[DFT-PBE] SrMgO2 in Pnma, orthorhombic: θD^el = 443.5 K
[PET-OMAD-S (machine-learned potential)] GeWO5 in Amm2, orthorhombic: θD^el = 518.1 K
[optB86b-vdW] face-centered cubic cobalt metal: θD^el = 517.0 K; vs lab value: Debye temperature = 410 K (cubic)
[DFT-PBEsol] HfWN2 in P-6m2, hexagonal: θD^el = 497.4 K
[r2SCAN+rVV10] ScGa2AlO6 in P-6m2, hexagonal: θD^el = 533.1 K
[MACE-MPA-0 (machine-learned potential)] AuFeO2 in C2/m (remark: doubtful): θD^el = 337.9 K
[MACE-MPA-0 (machine-learned potential)] AgZn in R-3m, rhombohedral: θD^el = 219.8 K; vs lab value: AgZn (Pm-3m): Debye temperature = 217.1 K (polycrystal, calorimetric, adiabatic calorimetry)
[SevenNet-l3i5 (machine-learned potential)] Al3As2Sb in Cm, monoclinic: θD^el = 298.2 K
[PBE+D3(BJ)] wurtzite cadmium(II) selenide in P6_3mc, hexagonal: θD^el = 170.3 K; vs lab value: Debye temperature = 181 K
[RPBE] Ba2SbF in P4/mmm, tetragonal: θD^el = 208.8 K
[DFT-PBEsol] TiTaC2 in P4/mmm, tetragonal: θD^el = 705.7 K
[DFT-PBE] CuAu-ordered InGaSb2 in P-4m2 (remark: doubtful: the k-mesh, or the interpolation on it, may be too coarse): θD^el = 198.4 K